Calculations on LiIn2PS2 [I-4m2] with r2SCAN yield a calculated energy gap of 1.68 eV.
Calculations on CdMgSTe [Pmm2, No. 25] (ε_biax = -2.25% in the (100) plane) with HSE06 yield a calculated energy gap of 1.73 eV.
Calculations on MgO with evGW@r2SCAN yield a calculated energy gap of 8.47 eV. Measurements on it find a band gap of 7.83 eV (rock salt).
Calculations on Sn₅GeSi₃C₃ [Cm, No. 8] (ε_biax = +1% in the (010) plane) with LDA yield a calculated energy gap of 0.00 eV.
With PBEsol, we obtain for Pt₂Si [I4/mmm, No. 139] (+5.4% [110]/[001] shear strain) a calculated energy gap of 0.00 eV.
With HSE06, we obtain for CsLiZnTe₂ [P3m1, No. 156] a calculated energy gap of 1.62 eV.
With HSE06, we obtain for NbRu₃ [P6₃/mmc, No. 194] (same cell size and shape as VRu₃) a calculated energy gap of 0.00 eV. As measured, unstrained NbRu3 (phase not stated) has a band gap of 0 eV (a metal, no gap).
With HISS+SOC, we obtain for Lu₂SiSe [P4/mmm, No. 123] a calculated energy gap of 0.00 eV.
Calculations on In₂AlBAs₄ [Amm2, No. 38] with HSE06 yield a calculated energy gap of 0.23 eV.
With PBEsol, we obtain for SiCN₂ [Pmn2₁, No. 31] a calculated energy gap of 1.37 eV.
Calculations on Mo₈Al₃B [P422, No. 89] with HSE06 yield a calculated energy gap of 0.00 eV.
With vdW-DF-cx, we obtain for Hf₃ZrCN₃ [Pm3̄m, No. 221] (ε_biax = -0.8% in the (110) plane) a calculated energy gap of 0.00 eV.
With CAM-B3LYP, we obtain for 3C-SiC [F4̄3m, No. 216] (ε_biax = -0.5% in the (111) plane) a calculated energy gap of 5.46 eV. As measured, unstrained SiC (3C, F-43m) has a band gap of 2.2 eV (bulk).
Calculations on BaAgSn₃ [I4mm, No. 107] with LDA yield a calculated energy gap of 0.00 eV.
Calculations on Mn2OSe [I-42d] with HSE06 (remark: not the ground state) yield a calculated energy gap of 1.00 eV.
With SCAN0, we obtain for SrGa₄O₇ [C2/c, No. 15] a calculated energy gap of 5.36 eV.
With HSE06, we obtain for Mn₃Co₄Sn [I4/mmm, No. 139] a calculated energy gap of 0.00 eV.
With HSE06, we obtain for SrPtPb₃ [I4mm, No. 107] (at a pressure of 5 GPa) a calculated energy gap of 0.00 eV.
With LDA, we obtain for ZrAuGe₂ [P4/mmm, No. 123] a calculated energy gap of 0.00 eV.
With SCAN0, we obtain for MgSb₄O₈ [P1̄, No. 2] (same cell size and shape as MgBi₄O₈) a calculated energy gap of 3.24 eV.
Calculations on NiSnO₃ [R3̄, No. 148] (uniaxial strain ε = -0.75% along [112̄0]) with PBEsol+DMFT yield a calculated energy gap of 3.42 eV.
With B1WC, we obtain for Rb₂TlRhF₆ [Fm3̄m, No. 225] a calculated energy gap of 4.00 eV.
Calculations on Pb₃Zn₂Se₅ [R3m, No. 160] with r2SCAN+rVV10 yield a calculated energy gap of 1.05 eV.
Calculations on Pb₂Zn₂S₃Se [R3̄m, No. 166] with LDA yield a calculated energy gap of 0.00 eV.
With PBEsol, we obtain for MnGaGe [P4/nmm, No. 129] (uniaxial strain ε = -1.6% along [100]) a calculated energy gap of 0.00 eV.
With HSE06, we obtain for orthorhombic MgGeN2 [Pna21] a calculated energy gap of 4.17 eV. When MgGeN2 (Pna21) is measured, the band gap is 4.28 eV (film, optical transmittance).
With HSE06, we obtain for chalcopyrite AgGaTe₂ a calculated energy gap of 1.19 eV. Measurements on it find a band gap of 1.31 eV (chalcopyrite, 300 K, direct).
Calculations on CuHg₂AlTe₄ [I4̄2m, No. 121] with LDA yield a calculated energy gap of 0.15 eV.
Calculations on Mo₂Al [Fmmm, No. 69] with r2SCAN yield a calculated energy gap of 0.00 eV.
With LDA+U, we obtain for CaZn [Pm-3m] a calculated energy gap of 0.00 eV.
With HSE06, we obtain for Zr₃CN₂ [P3̄m1, No. 164] a calculated energy gap of 0.00 eV.
With HSE12, we obtain for YAgSe₂ [C2/m, No. 12] (ε_biax = +1% in the (010) plane) a calculated energy gap of 2.96 eV.